Formula, Symmetry, System, lab value, Functional, Remark, Result
AgInMgRu, No. 111, -, -, MACE-MPA-0 (machine-learned potential), -, atomic volume 17.4 A^3/atom
Ca₄S₃, No. 166, -, -, LDA, -, atomic volume 24.7 A^3/atom
S₆Se₄Sn₄V, No. 156, -, -, rVV10, -, net magnetic moment μ 0.07 μB per atom
OsO2F4, P61, "+1.5% biaxial strain in the (0001) plane, other dimensions held", -, rVV10, -, computed lowest direct bandgap 1.967 eV
Mg₂O₅Sc₂, No. 194, "-4.5% uniaxial strain along [1-100], other dimensions held", -, MN15-L, -, computed lowest direct bandgap 4.364 eV
F₆GaInPb, No. 149, -, -, PET-MAD-S 1.6 (machine-learned potential), -, ΔH_f -2.51 eV/atom
ordered Y₃Sc₀.₅In₀.₅N₄, No. 10, -, -, r2SCAN, -, average of the 6 shortest interatomic distances from the In site 2.399 angstrom
ordered InZrSe₁.₅S₁.₅, No. 6, "+3% biaxial strain in the (001) plane, other dimensions held", -, PBEsol, -, average DOS within approximately ±0.2 eV of the Fermi level 0.614 states/eV per atom; ΔE vs. the undeformed cell 6.369 meV atom⁻¹; avg. in-plane stress (+ = tension) 1.291 GPa
AgAl₄IrNi₂, No. 107, -, -, r2SCAN, -, ΔH_f -0.54 eV/atom
Ba2Ru2AsPF2, Imma, +3% shear strain between [100] and [001], -, PET-OMAD-S (machine-learned potential), -, ΔE vs. the undeformed cell 2.162 meV atom⁻¹; shear stress τ 1.180 GPa
Sr3NiN3, Cmcm, -, -, MACE-MPA-0 (machine-learned potential), -, ΔH_f -0.45 eV/atom
W2N, P-31m, on the lattice of Cr2N, -, LDA, -, average DOS within approximately ±0.2 eV of the Fermi level 0.400 states/eV per atom
Ca2AlTaO6, Fm-3m, -, -, PBEsol, -, m_e* 0.73 mₑ
AuPd₂Ta, No. 166, -, -, OFR2, -, atomic volume 16.0 A^3/atom
Rh4NiPt5, P3m1, on the lattice of Rh4NiCu5, -, HSE06, doubtful, net magnetic moment μ 0.92 μB per atom
Ga4B3N7, R3m, -, -, PET-OMAD-S (machine-learned potential), -, elastic stiffness c44 116.6 GPa; Voigt-Reuss-Hill Poisson ratio ν_VRH 0.290; Vickers hardness (empirical model) 17.11 GPa; polycrystalline longitudinal sound velocity 8.412 km s⁻¹; polycrystalline transverse sound velocity 4.576 km s⁻¹; Debye temperature from elastic constants 731.4 K
CH₇N₇O₄, No. 7, +3.6% biaxial strain in the (001) plane, "unstrained CH7N7O4 (Pc): volume 9.59 Å³/atom (293 K, diffraction)", rVV10, -, atomic volume 9.3 A^3/atom
murdochite-type Mg₆MnO₈, -, -, -, PBE0-1/3, -, largest atomic spin magnetic moment 3.042 Bohr magnetons
GaN₆Sc₄Y, No. 156, -, -, GW (G0W0 from HSE06), -, computed lowest direct bandgap 2.278 eV
Al₃Mo₃NbTi, No. 25, +1.5% shear strain between [100] and [001], -, SevenNet-l3i5 (machine-learned potential), -, ΔE vs. the undeformed cell 0.825 meV atom⁻¹; shear stress τ 1.087 GPa
C₄CrSiTi₂, No. 156, -, -, r2SCAN, -, atomic volume 11.9 A^3/atom
CuNbSe3, R-3, -, -, LDA, -, atomic volume 19.3 A^3/atom
MnO₆Sr₂W, No. 14, -, "ordered moment 4.54 μB (for Mn, 2.4 K, neutron powder diffraction)", LC-ωPBE, not the ground state, largest atomic spin magnetic moment 4.412 Bohr magnetons
FeNi₆W, No. 123, at 7.5 GPa, -, EAM (force field), -, atomic volume 11.0 A^3/atom
MoZn7, Fm-3m, -, -, PBEsol, -, average DOS within approximately ±0.2 eV of the Fermi level 0.286 states/eV per atom
TiAu4, Pnma, +0.75% biaxial strain in the (001) plane, -, SG4, -, average DOS within approximately ±0.4 eV of the Fermi level 0.455 states/eV per atom
scandium arsenide, No. 194, -, -, PET-OMat-S (machine-learned potential), -, B_0 82 GPa
La₄MoSbSe₂, No. 10, -, -, PBEsol+SOC, -, net magnetic moment μ 0.13 μB per atom
SrPd4O8, R-3m, +3% biaxial strain in the (0001) plane, -, r2SCAN, -, unit-cell parameter a 6.387 angstrom; cell parameter along the c axis 17.07 angstrom; theoretical density 5.297 g cm⁻³; nearest-neighbor distance averaged over all atoms 2.101 angstrom; shortest Pd–neighbor distance in the first coordination shell 2.049 angstrom; longest Pd bond length in the first coordination shell 2.153 angstrom
Al₄C₂SeSn, No. 187, -, -, r2SCAN, -, computed VBM–CBM gap 0.00 eV
Li3AuI4, Amm2, on the lattice of Li3AgI4, -, PBEsol, -, m_e* 0.23 mₑ
yttrium(III) selenide, No. 164, +2.25% shear strain between [1-100] and [0001], -, QSGW, -, computed lowest direct bandgap 2.589 eV; median optical transition energy 5.579 eV